## trigonal BaTiNb2O8 in #164, -3% uniaxial strain along [11-20]
PBEsol results
computed smallest direct gap: 2.935 eV

## AgP2 in P21/c, +2% biaxial strain in the (100) plane, other dimensions held
HSE06 results
computed smallest direct gap: 1.372 eV

## tetragonal Sc2ZrIn in #123, -2% biaxial strain in the (001) plane
HSE06 results
density of states within about 0.2 eV of the Fermi level: 0.666 states/eV per atom
mean Fermi velocity: 3.776 10⁵ m/s
mean in-plane stress, positive in tension: -1.510 GPa

## Y2NiSi in Amm2
MACE-MPA-0 (machine-learned potential) results
lowest optical phonon at the zone centre (negative if imaginary): 114.2 cm⁻¹

## TiCu in Pmmm, on the lattice of TiIr
r2SCAN results
computed band gap: 0.00 eV

## SrNbNO2 in I4cm, +1% uniaxial strain along [110]
HSE06 results
computed smallest direct gap: 2.854 eV
energy relative to the unstrained cell: 1.021 meV/atom
uniaxial stress, positive in tension: 2.431 GPa
expt.: unstrained SrNbNO2 (perovskite, I4/mcm): band gap = 1.8 eV (powder, UV-vis diffuse reflectance spectroscopy)

## Hf2AlN in R-3m
HSE06 results
lowest optical phonon at the zone centre (negative if imaginary): 102.4 cm⁻¹

## tetragonal ScAl4As5 in #82
revTPSS results
remark: doubtful: it includes the strain energy of another functional's geometry
formation energy: -0.50 eV per atom

## tetragonal MgNb2Ti in #123, on the lattice of MgZr2Ti
PBEsol results
remark: without LO-TO splitting
highest zone-center phonon frequency: 247 cm⁻¹

## orthorhombic Lu3TaO7 in #20
r2SCAN results
lowest optical phonon at the zone centre (negative if imaginary): 65.81 cm⁻¹

## hexagonal BaSe (barium monoselenide) in #194
PET-OMAD-S (machine-learned potential) results
shear modulus (Hill average): 17.39 GPa
Young's modulus (Hill average): 45.08 GPa
elastic constant C11: 52.52 GPa
elastic constant C12: 30.73 GPa
elastic constant C13: 20.17 GPa
elastic constant C33: 87.68 GPa

## Ca2PbS3 in P-3m1
HSE06 results
computed smallest direct gap: 2.819 eV
hole mass (harmonic mean over directions): 0.424 m_e